Computed values

## Zr₂RuPt₃Si₄ (P4̄m2), pressure: 15 GPa
r²SCAN results
volume: 15 Å³ per atom

## Sr₂CuO₃ (distrontium copper trioxide) (Immm), under biaxial strain of +1.5% in the (100) plane
BEEF-vdW results
volume: 16 Å³ per atom
experimental value: unstrained Sr2CuO3 (Immm): volume = 14.54 Å³/atom (diffraction)

## MnSe (manganese monoselenide) (P6₃/mmc)
LDA results
remark: not the ground state
net magnetic moment: 1.5 μB per atom

## LaCoPb6 (P4/mmm)
GGA-PBEsol results
remark: without LO-TO splitting
highest zone-center phonon frequency: 135 cm⁻¹

## ScAu₂Zn (Fm3̄m)
LDA results
theoretical band gap: 0.0 eV

## Mo₇Co₆ (R3̄m), +4.5% [11̄00] uniaxial strain
r²SCAN results
density of states within about 0.4 eV of the Fermi level: 0.983 states/eV per atom
energy relative to the unstrained cell: 23.30 meV/atom
uniaxial stress, positive in tension: 13.42 GPa

## Cs₂Ag₂HfS₄ (C222), lattice parameters set to Cs₂Na₂HfS₄ values
GGA-PBEsol results
remark: doubtful
hole mass (harmonic mean over directions): 1.140 m_e

## NbCu2Al (P4/mmm)
PET-OMat-S (machine-learned potential) results
lowest optical phonon at the zone centre (negative if imaginary): 148.8 cm⁻¹

## Y₃Rh₂NiIn₃ (P6̄2m)
r²SCAN results
density: 7.822 g/cm³
mean distance to the nearest neighbour: 2.810 Å
lattice constant a: 7.493 Å
lattice constant c: 3.823 Å
mean distance from the Ni site to its 6 nearest neighbours: 2.664 Å

## WO3 (P-421m), -2.4% uniaxial strain along [001]
GGA-PBEsol results
volume: 14 Å³ per atom
experimental value: unstrained WO3 (P21/c): volume = 13.24 Å³/atom (diffraction)

## C₃H₉ClSi (P2₁/m), pressure: 4 GPa
HSE06+D3 results
theoretical smallest direct gap: 7.679 eV
hole mass (harmonic mean over directions): 1.425 m_e

## Mn₅CoNi (R3m), under biaxial strain of +2% in the (0001) plane
HSE results
density of states within about 0.2 eV of the Fermi level: 0.766 states/eV per atom
energy relative to the unstrained cell: 15.52 meV/atom
mean in-plane stress, positive in tension: 12.10 GPa